PBE predicts that monoclinic HfMo₂SnS₈ (space group C2/m) has a ⟨d⟩ from the Mo site to its 6 NNs of 2.435 Å.

PBE predicts that AgAsO3 (space group R3m) has a volume per atom of 17 Å³/atom. Experimentally, AgAsO3 (Pca21) has a volume of 13.57 Å³/atom (diffraction).

AM05 predicts that MgZrS3 (space group P1) has a computed energy band gap of 0.4 eV.

r²SCAN predicts that YAl5N6 (space group P-3m1) has a computed energy band gap of 0.6 eV.